With DFT (PBE), we obtain for CoNiRu2Si8 (R3m) (pressure: 8 GPa) a lattice constant a of 3.770 Å, a lattice constant c of 39.41 Å, a density of 5.590 g/cm³, a mean distance to the nearest neighbour of 2.332 Å, a shortest distance from Ru to its first shell of neighbours of 2.368 Å and a longest distance from Ru to its first shell of neighbours of 2.473 Å.
With DFT-LDA, we obtain for vacancy-ordered double perovskite rubidium hexabromostannate (Fm-3m) (pressure: 3 GPa) a volume of 28.0 Å³ per atom.
Calculations on a 2D form of ordered PtZr0.5Ti0.5S4 with DFT (PBEsol) yield a hole mass (harmonic mean over directions) of 0.606 m_e.
With DFT (PBE), we obtain for Se4SnTi (P-3m1) (remark: doubtful: it includes the strain energy of another functional's geometry) a formation energy of -0.46 eV per atom.
With DFT (PBEsol), we obtain for SrF2 (Pnma) a lowest optical phonon at the zone centre (negative if imaginary) of 55.05 cm⁻¹, a mean electronic relative permittivity of 2.457 and a long-wavelength refractive index (mean over directions) of 1.568. Measurements on it find a refractive index of 1.482 (at 589 nm, cation coordination 9, mean if anisotropic). Measurements on SrF2 (Fm-3m) find an electronic permittivity of 2.08 (square of refractive index, labelled sodium D line).
Calculations on In6PAs4Sb (R3) (+1% uniaxial strain along [1-100]) with DFT (PBE) yield a mean transverse strain of -0.282 %.
With SevenNet-0 (machine-learned potential), we obtain for WC-type MoN (P-6m2) (-2% biaxial strain in the (10-10) plane) a volume of 10.1 Å³ per atom. Measurements on unstrained MoN (P63mc) find a volume of 10.01 Å³/atom (diffraction).
Calculations on Ta3Ge4Si2 (C222) with DFT (PBEsol) yield a density of states within about 0.2 eV of the Fermi level of 0.379 states/eV per atom.
With DFT (PBEsol), we obtain for CsLiMoS4 (F-43m) a formation energy of -0.77 eV per atom.
Calculations on FeB-type titanium monosilicide (Pnma) (+2% (100) biaxial strain) with DFT (PBE) yield a calculated band gap of 0.00 eV. Measurements on unstrained TiSi (Pnma) find a band gap of 0 eV (metallic, no gap).
Calculations on brucite H2MgO2 (sheared by +6.75% between the [0001] and [1-100] axes) with HSE06@PBE yield a calculated smallest direct gap of 6.336 eV.
Calculations on Ga16Hf6Ni7 (Fm-3m) with DFT (PBE) yield a largest spin moment on one atom of 0.000 μB.